DFT results

compound, space group, case, functional, remark, volume [Å³ per atom], experiment
Mo1 S1 Te1, R3m, -, r2SCAN+D3(BJ), -, 21.1, -
Mo1 S1 Se1, P-6m2, -, GFN1-xTB (tight binding), doubtful: it relaxed to a cell whose proportions differ from the given one's by over 8%, 19.1, -
Ni3Ag3Sn2, Pmm2, -1.6% uniaxial strain along [001], DFT (PBE), -, 16.1, -
Hg3 Se2 Te1, P6_3mc, -, r2SCAN meta-GGA, -, 31.7, -
Cr1 Hf4 N6 Nb1, P-3m1, -, DFT (PBEsol), -, 10.8, -
Al1 Ga1 N2, P3m1, -1% axial strain in the [1-100] direction, DFT (PBE), -, 11.1, -
H2 Mo1 O6 Pb1, R-3, -, DFT (PBE), -, 9.7, -
wolframite-type ScNbO4, P2/c, "biaxial ε∥ = +1%, (001) plane", r2SCAN meta-GGA, -, 11.8, -
cubic GeSe, -, -, PET-OMAD-S (machine-learned potential), -, 21.5, GeSe (Pnma): volume = 22.57 Å³/atom (diffraction)
Hf2 Y1 Zr1, P-6m2, pressure: 0.5 GPa, DFT (PBEsol), -, 23.4, -
Mg4 O7 Zn3, R3m, "biaxial ε∥ = -0.5%, (0001) plane", DFT (PBE), -, 9.8, -
post-perovskite CaIrO3, -, "biaxial ε∥ = -0.5%, (001) plane", DFT (PBE), -, 11.5, "unstrained CaIrO3 (Cmcm): volume = 11.31 Å³/atom (205 K, diffraction)"
Cr1 Ta1, Cmmm, -, r2SCAN meta-GGA, -, 14.9, -
As1 P1 Ru1, Pmn2_1, -2.25% axial strain in the [001] direction, DFT (PBEsol), -, 15.2, -
Cd1 O7 Si2 Ti1, C2, -, MACE-MPA-0 (machine-learned potential), -, 11.8, -
Ba1 F6 Si1, P2/m, -, PET-MAD-S 1.6 (machine-learned potential), -, 13.7, Ba1 F6 Si1 (R-3m): volume = 13.08 Å³/atom (diffraction)
Bi2 O8 Sr3, R-3m, -, WC, -, 16.9, -
GaAlP2, P-4m2, -, DFT (PBEsol), -, 20.3, -
Al3 N6 Sc2 Y1, Amm2, -, DFT (PBEsol), -, 10.6, -
BaGe, P63/mmc, started as NiAs type, DFT-LDA, -, 33.8, BaGe (Cmcm): volume = 32.45 Å³/atom (diffraction)
Ge2 Mo1 Nb1 Si6 W2, Pm, -, DFT (PBEsol), -, 14.0, -
Li1 Na1 Nb1 O2, P3m1, pressure: 10 GPa, MACE-MPA-0 (machine-learned potential), -, 11.5, -
Mg1 O4 Zn3, Pm, -, CHGNet 0.3.0 (machine-learned potential), -, 12.4, -
Co2 Fe1, R3m, -, DFT (PBEsol), -, 11.0, -
S3 Se5 W4, Cm, -, PBE+D3(BJ), -, 18.9, -
Ge2 Si1 Sn1, Pm, "biaxial ε∥ = +1.5%, (100) plane", r2SCAN meta-GGA, -, 25.4, -
hexagonal BaVSe3, -, "biaxial ε∥ = -1.5%, (0001) plane", MACE-MPA-0 (machine-learned potential), -, 24.4, unstrained BaVSe3 (P63/mmc): volume = 24.87 Å³/atom (diffraction)
Al1 As2 I2 V1, Cm, -, vdW-DF-cx, -, 27.0, -
Nb1 O6 Sr2 Zr1, P4/mmm, -, DFT (PBEsol), -, 13.5, -
PdGe, Pmma, -, PET-OMat-S (machine-learned potential), doubtful: it relaxed to a cell whose proportions differ from the given one's by over 8%, 18.0, PdGe (Pnma): volume = 15.75 Å³/atom (diffraction)
Bi3 Ge1 Sb1 Te7, P3m1, -, r2SCAN+rVV10, -, 33.2, -
Co3 Fe4 Ni1, Pmm2, -, DFT (PBEsol), -, 10.8, -